Within PBE0-1/3+SOC, CsRbNa<sub>2</sub>ZrTiO<sub>6</sub> in Amm2, #38 is found to have a volume of 16 A^3/atom.
Within TM, Ca<sub>2</sub>PdAl<sub>3</sub> in R-3m, #166 is found to have a volume of 20 A^3/atom.
Within MACE-MPA-0 (machine-learned potential), Ba<sub>2</sub>Zn<sub>2</sub>SiSn in P-6m2, #187 is found to have a volume of 30 A^3/atom.
C40 vanadium disilicide was studied in HISS, where its volume equals 12 A^3/atom. In the lab, it shows a volume of 12.82 Å³/atom (diffraction).
Within Stillinger-Weber (force field), ZnHgSe<sub>2</sub> in P3m1, #156 is found to have a volume of 25 A^3/atom.
Within r2SCANh+SOC, Cd<sub>4</sub>PbTe<sub>5</sub> in R3m, #160 is found to have a volume of 37 A^3/atom.
argutite (germania) (uniaxially strained by -0.8% along [001]) was studied in LDA, where its volume equals 9 A^3/atom. When unstrained GeO2 (P42/mnm) is measured, the volume is 9.26 Å³/atom (diffraction).
Ba2SH2 in P-3m1 (at 6 GPa) was studied in LDA, where its volume equals 22 A^3/atom.